DFT results

GeSi5(0 1 0) surface (Imm2), 5.8 Å thick hydrogen-passivated film by PBE0@PBE -> calculated minimum direct band gap 2.780 eV
GaAlO3(11-20) surface (R3c), d_slab = 4.9 Å by PBE+D3 -> electron affinity (EA) 4.71 eV
Ga2Al2BP5 (Cm), neutral P vacancy (V_P) (next to 3 B and 1 Ga), 30-atom supercell by DFT-PBE -> avg. 1NN radial relaxation around the defect (+ outward, − inward) 0.432 Å, greatest distance moved by any host atom 0.661 Å
LiCl, thin (10-10)-oriented layer, roughly 14 Å in thickness, outermost Cl sites occupied by F by revPBE+D3(BJ) -> electron affinity (EA) 0.54 eV
HfZrSe3Te (P3m1), neutral Hf vacancy (V_Hf), 24-atom supercell, referenced to the pure elements by rev-vdW-DF2 -> E_form 4.66 eV
MgZn3O4(11-20) surface (R-3m), d_slab = 4.6 Å by PET-OMAD-S (machine-learned potential) -> surface formation energy 1.85 J m-2
In5AlAs6 (Cm), neutral native Al interstitial (Al_i), 36-atom supercell, referenced to the pure elements by DFT-PBE (remark: doubtful: it includes the strain energy of another functional's geometry) -> E_form 2.86 eV
FeNiB2 (Amm2), (010) surface, 5.7 Å film by RPBE -> calculated VBM–CBM gap 0.00 eV
TiAs (P63/mmc), (11-20) surface, 3.6 Å film by DFT-PBEsol -> calculated VBM–CBM gap 0.00 eV
W3S4Se2 (Cm) by PBE+D3(BJ) -> V/N 18.2 Å3/atom
Pt2Si (Fmmm), Fe-on-Pt substitution (Fe_Pt), 1-in-16 doping, with +1.2% equibiaxial strain parallel to (110) by DFT-PBEsol -> length of lattice vector a 5.499 Å, cell length b 5.622 Å, unit cell dimension c 6.022 Å, average distance from the dopant site to its 10 nearest neighbors 2.664 Å, lattice volume change on a per-atom basis -0.377 %
Al3Ga2N5 (R-3m), Si-on-Ga substitution (Si_Ga), 25% Si-doped by DFT-PBEsol (remark: doubtful) -> net spin magnetisation per cell 0.407 μB, max. atomic spin moment ms 0.103 μB
beta-Co(1 1 1) surface, d_slab = 16.0 Å by LDA (VWN) -> calculated VBM–CBM gap 0.00 eV [experiment: bulk Co (A1, Fm-3m): band gap = 0 eV (metallic, no gap)]
wurtzite BP by PET-OMat-S (machine-learned potential) -> V/N 11.8 Å3/atom [experiment: BP (F-43m): volume = 11.68 Å³/atom (diffraction)]
TiW2 (Fmmm) by DFT-PBEsol -> E_f -0.03 eV/atom
GeSi2 (P-1) by rVV10 -> calculated largest spacing between adjacent energy levels near the Fermi level 0.507 eV, calculated electronic gap between occupied and empty levels 0.507 eV
InGaSSe (P63mc), nanosheet, 2-layer by HSE06@PBE (remark: doubtful) -> VBM depth below vacuum 6.39 eV
ScAlN2(1 1 0) surface (P4/mmm), d_slab = 8.7 Å by DFT-HSE06 -> electron affinity (EA) 1.84 eV
τ-boride Zr2Co21B6, neutral native B interstitial (B_i), 29-atom supercell by DFT-PBE -> average DOS within approximately ±0.4 eV of the Fermi level 0.971 states/eV per atom, DOS spin polarization near EF -39.45 %, net spin magnetisation per cell 18.02 μB, max. atomic spin moment ms 1.653 μB
As2Te3, neutral Te vacancy (site 2 of 2) in a sheet, 30-atom cell by DFT-r2SCAN -> calculated largest spacing between adjacent energy levels near the Fermi level 1.255 eV, calculated electronic gap between occupied and empty levels 1.255 eV
BaCuCoAs2(1 0 0) surface (I-4m2), d_slab = 4.1 Å by PW91 (remark: doubtful: it includes the strain energy of another functional's geometry) -> surface formation energy 0.75 J m-2
Pb2STe(11-20) surface (R-3m), d_slab = 4.4 Å by DFT-PBEsol -> electron affinity (EA) 3.37 eV
Re2N (P63/mmc) by PET-OMat-S (machine-learned potential) -> V/N 11.7 Å3/atom
MgZnO2 (P3m1) by DFT-PBEsol -> E_f -2.07 eV/atom
ZrSe2, Sc-on-Zr substitution (Sc_Zr) in a sheet, sublattice concentration 1/12 by MACE-MPA-0 (machine-learned potential) -> substitution energy 0.08 eV
Cu2InGaO4(10-10) surface (P-3m1), d_slab = 13.6 Å by DFT-PBEsol -> surface formation energy 0.58 J m-2
GeTiO4 (F-43m), neutral Ge vacancy (V_Ge), 24-atom supercell by DFT-PBEsol (remark: doubtful) -> max. atomic spin moment ms 0.713 μB
Ni3Fe (I4/mmm) by DFT-PBE -> total magnetic moment per atom 1.15 Bohr magnetons per atom [experiment: Ni3Fe (Pm-3m): saturation moment per atom = 1.183 μB (magnetic induction)]
Pt3PdGeSi3 (Pm), Al-on-Si substitution (Al_Si) (next to 1 Pd, 5 Pt and 2 Si), sublattice concentration 1/12 by DFT-PBE (remark: doubtful: it includes the strain energy of another functional's geometry) -> substitution energy -0.94 eV
Y2TaNbO8 (C2) by r2SCAN+D3(BJ)-ATM -> conduction-band effective mass 3.15 m_e
AlCu (P4/mmm) by SevenNet-l3i5 (machine-learned potential) (remark: doubtful: it relaxed to a cell whose proportions differ from the given one's by over 8%) -> E_f -0.21 eV/atom [experiment: AlCu (C2/m): formation enthalpy = -9.5 kcal/mol (298 K)]
GaAlPSb (R3m) by DFT (LDA) (remark: doubtful) -> average DOS within approximately ±0.2 eV of the Fermi level 0.028 states/eV per atom